Computed values

In experiments on MoSeS (P3m1), the band gap is 1.96 eV (film, 1 layer, 13 K, scanning tunnelling spectroscopy). According to derived from HSE06+D3 and from r²SCAN's bands fitted to HSE06's (with spin-orbit coupling), MoSeS (P-3m1, No. 164) (temperature: 300, bands: hse06, carriers: holes, doping: 19) has a calculated band-gap energy (incl. SOC) of 1.00 eV.